Calculated properties

Calculations on the (110) surface of InN (F-43m) (8.8 Å film) with HSE06 yield an EA of 4.66 eV. When InN (P63mc) is measured, the electron affinity is 5.8 eV (approximate value).
Calculations on the (110) surface of GeMoSi (I4mm) (6.9 Å film) with r2SCAN yield a surface formation energy of 2.04 J/m2.
With PET-MAD-S 1.6 (machine-learned potential), we obtain for ordered In0.4Al0.6Sb (Imm2) a K0 of 47 GPa.
With PBE, we obtain for ordered In0.5Al0.5As0.5Sb0.5 (Pmm2) a cell length a of 4.349 Å, a lattice constant b of 4.396 Å, a unit-cell parameter c of 6.203 Å, a density of 4.739 g cm⁻³, an average nearest-neighbor distance of 2.617 Å and a mean In–neighbor distance (4 nearest neighbors) of 2.754 Å.
With PBE, we obtain for a neutral Ru vacancy in RuPdSi4 (R-3m) (24-atom cell, from the pure elements) (remark: doubtful: it includes the strain energy of another functional's geometry) a defect formation enthalpy ΔHf of 1.93 eV.
With PET-OMat-S (machine-learned potential), we obtain for the (11-20) surface of AlBNSb (R3m) (5.1 Å film) a surface formation energy of 0.56 J/m2.
Calculations on Ga-site Cd in Ga-jadeite (GaNaO6Si2) (1 in 4) with PBEsol yield a cell length a of 9.723 Å, a lattice constant b of 8.821 Å, a unit-cell parameter c of 5.329 Å, an avg. dopant–NN distance (6 neighbors) of 2.215 Å and a relative variation of the volume per atom of 3.148 %.
Calculations on a freestanding sheet of CdCl2 (R-3m) (3 layers) with HSE06@PBE yield a calculated VBM–CBM gap of 4.93 eV. When bulk CdCl2 (R-3m) is measured, the band gap is 6.4 eV (single crystal, near-normal-incidence reflectance).
Calculations on the (001) surface of Zr2N (P42/mnm) (4.9 Å film) with rev-vdW-DF2 yield a work function Φ of 3.52 eV.
With LDA, we obtain for a neutral Cu interstitial in Nb3Cl8 (P-3m1) (44-atom cell, Cl-rich) (remark: doubtful: it includes the strain energy of another functional's geometry) a defect formation enthalpy ΔHf of 1.31 eV.
With rigid-ion Morse (force field), we obtain for GeO6Ti2 (C2) (remark: doubtful) a Hill shear modulus of 18.67 GPa, a Young's modulus E in the Hill approximation of 52.33 GPa, an ω_max(Γ) of the simulation cell of 1006 cm⁻¹, a mixing enthalpy with respect to P3121 GeO2 and P3121 TiO2 of 1.007 meV atom⁻¹, a Poisson's ratio (Voigt–Reuss–Hill average) of 0.402 and a longitudinal sound velocity vl (polycrystalline) of 6.556 km s⁻¹.
Calculations on the (001) surface of CrSi (P2_13) (6.8 Å film) with PBEsol (remark: doubtful) yield a surface formation energy of 2.48 J/m2.
Calculations on Se-site P in ordered CdS0.5Se0.5 (P3m1) (1 in 9) with PBEsol yield a cell length a of 4.191 Å, a unit-cell parameter c of 6.909 Å, an avg. dopant–NN distance (4 neighbors) of 2.485 Å and a relative variation of the volume per atom of -0.780 %.
Calculations on Mg3ZnF8 (Immm) with PBEsol yield a K0 of 104 GPa.
With r2SCAN+D4, we obtain for 4H-CdI2 (P6_3mc) a calculated largest spacing between adjacent energy levels near the Fermi level of 2.593 eV and a calculated energy gap between occupied and unoccupied states of 2.593 eV. Experiment gives it a band gap of 3.47 eV (an indirect gap, at an unstated temperature, from the absorption edge).
Calculations on GeHf2O8Ti (Pmmm) with PBE yield a cell length a of 3.094 Å, a lattice constant b of 6.625 Å, a unit-cell parameter c of 6.721 Å, a density of 7.298 g cm⁻³, an average nearest-neighbor distance of 1.982 Å and a mean Hf–neighbor distance (6 nearest neighbors) of 2.078 Å.